Task: estimate the DFT-HSE06 result for PX-phase PbTiO3.
Answer: theoretical smallest valence-to-conduction band gap at the same k-point 3.521 eV

Q: What does MACE-MPA-0 (machine-learned potential) give for monoclinic Mg1 O6 Zn5 in Cm?
A: The V/N is 12 Å3/atom.

Q: What does DFT-PBEsol give for orthorhombic O2 Si1 in Ima2 (uniaxial strain ∥ [100]: +0.75%)?
A: The longest O–X distance (X = first-shell neighbor) is 1.624 Å and the mean lateral strain ε_lat is -0.336 %.

Task: estimate the DFT-PBE result for K2CdSiSe4 in I-4 (+1.5% uniaxial strain along [110], other dimensions held) (remark: without LO-TO splitting).
Answer: highest-frequency Γ mode without LO–TO splitting 389 cm⁻¹

Q: What does DFT-PBE give for B1 CaS (under 0.5 GPa pressure)?
A: The lattice parameter a is 5.695 Å, the ρ_calc is 2.594 g/cm3 and the average distance from each atom to its closest neighbor is 2.848 Å.
As measured, CaS (oldhamite, cubic, Fm-3m) at ambient pressure has a density of 2.59 g/cm³. As measured, CaS (rocksalt, Fm-3m) at ambient pressure has a = 5.67 Å (298 K).

Q: What does rVV10 give for trigonal Al2 Ge2 O5 in P-3m1?
A: The V/N is 11 Å3/atom.

Q: What does DFT-PBEsol give for tetragonal Br1 P1 Tl2 in P4/mmm?
A: The V/N is 25 Å3/atom.

Q: What does PET-OMAD-S (machine-learned potential) give for rhombohedral B2 N1 P1 in R3m?
A: The enthalpy of formation is -0.4 eV/atom.

Task: estimate the PET-OMat-S (machine-learned potential) result for tetragonal Cu1 Mg1 Na1 Te2 in P-4m2.
Answer: enthalpy of formation -0.5 eV/atom

Task: estimate the PET-OMat-S (machine-learned potential) result for K2AgFeF6 in Fm-3m.
Answer: V/N 17 Å3/atom

Q: What does DFT-PBE give for tetragonal O6 Ru1 Sn1 Sr2 in I4/m (uniaxial strain ∥ [001]: +1.6%)?
A: The lattice parameter a is 5.645 Å, the c is 8.326 Å, the ρ_calc is 6.146 g/cm3, the average distance from each atom to its closest neighbor is 2.140 Å, the shortest Ru–neighbor distance in the first coordination shell is 2.018 Å and the longest Ru–X distance (X = first-shell neighbor) is 2.027 Å.

Q: What does EAM (force field) give for trigonal Ag1 Al1 Cu2 in P-3m1?
A: The elastic stiffness coefficient c44 is 20.19 GPa, the VRH Poisson's ratio is 0.383, the longitudinal acoustic velocity (polycrystalline average) is 4.205 km s⁻¹, the transverse elastic wave velocity in the polycrystal is 1.834 km s⁻¹ and the Debye temperature (elastic) is 252.0 K.

Task: estimate the DFT-PBE result for Ho8FeGa3 in P63mc.
Answer: enthalpy of formation -0.4 eV/atom

Q: What does PBE+D3(BJ) give for trigonal Ga4 S3 Se5 Tl4 in P3m1 (+2% (0001) biaxial strain)?
A: The ε_⊥ (normal to the (0001) plane) is -1.581 %.

Task: estimate the PET-MAD-S 1.6 (machine-learned potential) result for tetragonal Sb1 Sn1 in P4/mmm.
Answer: V/N 29 Å3/atom
As measured, Sb1 Sn1 (Fm-3m) has a volume of 28.79 Å³/atom (diffraction).

Q: What does DFT-r2SCAN give for tetragonal Bi1 In2 Se4 in P4/nnc?
A: The enthalpy of formation is -0.6 eV/atom.

Task: estimate the DFT-PBE result for half-Heusler LiMgAs (ε = +1.5% along [001], all other strain components zero).
Answer: theoretical bandgap 1.3 eV

Task: estimate the DFT-PBEsol result for CuZr in Pm-3m (-1% uniaxial strain along [110]).
Answer: density of electronic states g(E) within roughly 0.2 eV on either side of the Fermi level 1.359 states/eV per atom, mean Fermi velocity ⟨v_F⟩ 2.980 10⁵ m/s, ΔE vs. the undeformed cell 0.479 meV/atom and stress along the uniaxial loading direction (positive for tension) -0.746 GPa

Q: What does DFT-PBEsol give for WC-type ZrTe?
A: The V/N is 23 Å3/atom.
As measured, ZrTe (P-6m2) has a volume of 23.63 Å³/atom (diffraction).

Task: estimate the DFT-PBE result for hexagonal C1 Si1 in P63/mmc.
Answer: density of electronic states g(E) within roughly 0.2 eV on either side of the Fermi level 0.114 states/eV per atom

Task: estimate the PBE+U result for SnNiSbF7 in Cmcm.
Answer: enthalpy of formation -2.1 eV/atom

Q: What does DFT-r2SCAN give for orthorhombic Mn1 O5 Sb2 in Cmc21?
A: The theoretical E_g sampled on the k-grid (possibly larger than the full-zone gap, set to 0 when less than 0.1 eV) is 0.00 eV.

Task: estimate the DFT-PBEsol result for Al3As2Sb in Imm2.
Answer: G_Hill 35.24 GPa, VRH-averaged elastic modulus E 89.55 GPa, VRH Poisson's ratio 0.271, theoretical Vickers hardness (H_v, empirical model) 5.322 GPa and longitudinal acoustic velocity (polycrystalline average) 5.348 km s⁻¹

Task: estimate the PBE+U result for SrMnNiF7 in C2.
Answer: magnetic moment 0.2 Bohr magnetons per atom

Task: estimate the DFT-r2SCAN result for orthorhombic Lu1 N3 Sc2 in Immm.
Answer: theoretical bandgap 0.2 eV

Task: estimate the PET-OMat-S (machine-learned potential) result for rhombohedral Fe2 In1 O4 in R-3m (+3% (0001) biaxial strain).
Answer: V/N 13 Å3/atom

Task: estimate the PET-OMat-S (machine-learned potential) result for In3AlP2As2 in Pmm2 (Pm order).
Answer: V/N 26 Å3/atom

Task: estimate the DFT-PBEsol result for tetragonal Al1 Na1 S2 in I41/amd.
Answer: ρ_calc 2.653 g/cm3, average distance from each atom to its closest neighbor 2.369 Å, lattice parameter a 5.243 Å, c 10.39 Å and mean bond length between the Al site and its 6 nearest neighbours 2.520 Å

Q: What does Tersoff (force field) give for tetragonal Ge1 Si5 in I-4m2 (-2.25% biaxial strain parallel to (001), zero out-of-plane strain) (remark: without LO-TO splitting)?
A: The highest-frequency Γ mode without LO–TO splitting is 559 cm⁻¹.

Q: What does DFT-PBEsol give for hexagonal Al3 Co2 Sm1 in P6/mmm (+0.5% (0001) biaxial strain)?
A: The lattice parameter a is 5.409 Å, the c is 3.757 Å, the ρ_calc is 6.091 g/cm3, the average distance from each atom to its closest neighbor is 2.556 Å, the shortest Co–neighbor distance in the first coordination shell is 2.443 Å and the longest Co–X distance (X = first-shell neighbor) is 2.443 Å.

Task: estimate the WC result for orthorhombic Hf1 N6 Ti3 V2 in Pmm2 (remark: doubtful: it includes the strain energy of another functional's geometry).
Answer: enthalpy of formation -1.6 eV/atom

Task: estimate the DFT-r2SCAN result for orthorhombic Ga1 In1 in Aem2 (ε = +2.4% along [001], all other strain components zero).
Answer: density of electronic states g(E) within roughly 0.2 eV on either side of the Fermi level 0.205 states/eV per atom, ΔE vs. the undeformed cell 3.191 meV/atom and stress along the uniaxial loading direction (positive for tension) 1.851 GPa